AuNi2 in #139, FM ordering by DFT-PBE => DOS near E_F (about ±0.4 eV) 1.270 states/eV per atom, electron spin polarization in an energy window around E_F -58.25 %, highest spin magnetic moment among all atomic sites 0.578 μ_B
Cd2BiVO6 in #36 by PBE+U => volume 15 A^3/atom
zinc metasilicate in #72, +0.75% uniaxial deformation along [100] by DFT-r2SCAN => conduction-band effective mass 0.47 m_e
fluorite-type gold dialuminide, under an applied pressure of 5 GPa by DFT-PBEsol => cell parameter a 5.933 Å, theoretical density 7.979 g/cm3, average nearest-neighbour interatomic distance 2.569 Å, shortest Au nearest-neighbour distance 2.569 Å, maximum first-shell bond length around gold 2.569 Å, volume strain ε_V -3.898 % [experimental value: AuAl2 (fcc, Fm-3m) at ambient pressure: density 7.71 g/cm³ (X-ray density from lattice constant); AuAl2 (fluorite, Fm-3m) at ambient pressure: a = 6 Å (298 K)]
Al8As5Sb3 in Cm by vdW-DF-cx => volume 26 A^3/atom
Ba2MnNiO6 in #123 by DFT-PBE => theoretical density 6.464 g/cm3, average nearest-neighbour interatomic distance 2.102 Å, cell parameter a 3.918 Å, c 8.103 Å, average nearest-neighbor distance at the 6-coordinate Ni site 2.025 Å
ScInSe3, free-standing 2D crystal by DFT-PBE (remark: doubtful) => electron affinity (EA) 4.1 eV
Ga2Al2P3As in #38 by HSE03 => calculated electronic band gap 1.9 eV
Li2MgV3O8 in P31c by PBE+U => volume 10 A^3/atom
Y2ScInN4 in #10, -1% biaxial strain parallel to (010) by MACE-MPA-0+D3(BJ) (machine-learned potential) => frequency of the lowest Γ-point optical mode (negative values denote imaginary frequencies) 113.5 1/cm
Ga4InN5 in #166, +0.5% biaxial strain parallel to (0001) by DFT-PBEsol => hole eff. mass (directional harmonic avg.) 0.635 m_e, E(ε) − E(0) 0.803 meV atom⁻¹, ⟨σ_∥⟩ (tension positive) 2.554 GPa
Ga3AlPAs3 in #160, +1% biaxial strain parallel to (0001) by PET-MAD-S 1.6+D3(BJ) (machine-learned potential) => E(ε) − E(0) 2.105 meV atom⁻¹, ⟨σ_∥⟩ (tension positive) 1.541 GPa
Ti8CN3 in P2/m by DFT-PBEsol => DOS near E_F (about ±0.4 eV) 0.538 states/eV per atom
TaNbO5 in #26, -1.5% biaxial strain parallel to (001) by PBE0@PBE => calculated electronic band gap 5.4 eV
Cs2HgSe in #123, ordered, space group P4/mmm, 67% unlike pairs by DFT-PBEsol => theoretical density 6.034 g/cm3, average nearest-neighbour interatomic distance 3.680 Å
Co6PtNi in P-6m2, +1.6% uniaxial strain along [0001], other dimensions held by DFT-PBEsol => DOS near E_F (about ±0.2 eV) 0.708 states/eV per atom, electron spin polarization in an energy window around E_F -54.72 %, highest spin magnetic moment among all atomic sites 1.698 μ_B, axial stress under uniaxial loading (tensile positive) 6.829 GPa
SrRuO3 in Imma by DFT-PBE => formation enthalpy -1.8 eV atom⁻¹
Co3NiSiGe in #6 by DFT-r2SCAN => DOS near E_F (about ±0.4 eV) 0.578 states/eV per atom, electron spin polarization in an energy window around E_F -33.30 %, highest spin magnetic moment among all atomic sites 1.245 μ_B
W6Mo in #69, +0.75% uniaxial deformation along [010] by EAM (force field) => E(ε) − E(0) 1.094 meV atom⁻¹, axial stress under uniaxial loading (tensile positive) 2.954 GPa
Ga3AlN4 in P3m1, -0.5% biaxial strain in the (10-10) plane by HSE06@PBE => calculated smallest direct gap 3.691 eV [experimental value: Ga3AlN4 (alloy, P63mc): band gap 3.95 eV (film, 106 nm, 300 K, spectroscopic ellipsometry)]
Mo2S3Se in #156 by LDA (VWN) => calculated electronic band gap 0.6 eV [experimental value: Mo2S3Se (alloy, P63/mmc): optical gap 1.79 eV (1 layer, photoluminescence)]
Ga2Se2Te in #160 by optB88-vdW => DOS near E_F (about ±0.2 eV) 0.322 states/eV per atom
MgHg2ZnO4 in #47, under an applied pressure of 4 GPa by DFT-PBE => volume 13 A^3/atom
GeSi3O8 in #12, -2.4% biaxial (001) strain at constant perpendicular cell length by SevenNet-0 (machine-learned potential) => frequency of the lowest Γ-point optical mode (negative values denote imaginary frequencies) 208.8 1/cm
Al3O4 in #74 by MACE-MPA-0 (machine-learned potential) (remark: doubtful: it relaxed to a cell whose proportions differ from the given one's by over 8%; without LO-TO splitting) => highest optical phonon frequency at Γ 580 1/cm
TiSi5N8 in #82, under an applied pressure of 6 GPa by DFT (LDA) => cell parameter a 6.479 Å, c 6.429 Å, theoretical density 3.696 g/cm3, average nearest-neighbour interatomic distance 1.729 Å, shortest Si nearest-neighbour distance 1.704 Å, maximum first-shell bond length around silicon 1.751 Å
In6P5As in #21 by DFT-r2SCAN => conduction-band effective mass 0.06 m_e
Sc2GaP3 in #187 by MACE-MPA-0 (machine-learned potential) => formation enthalpy -0.9 eV atom⁻¹
titanium orthosilicate in #5 by DFT-PBE => calculated electronic band gap 3.5 eV
Sr2LaRuO6 in R-3 by PW91 (remark: not the ground state) => formation enthalpy -2.5 eV atom⁻¹
RuCoSi4 in R-3m by DFT (LDA) (remark: doubtful: it includes the strain energy of another functional's geometry) => formation enthalpy -0.4 eV atom⁻¹
MnGa2SiO6 in #187, under an applied pressure of 3 GPa by PET-OMat-S (machine-learned potential) => volume 11 A^3/atom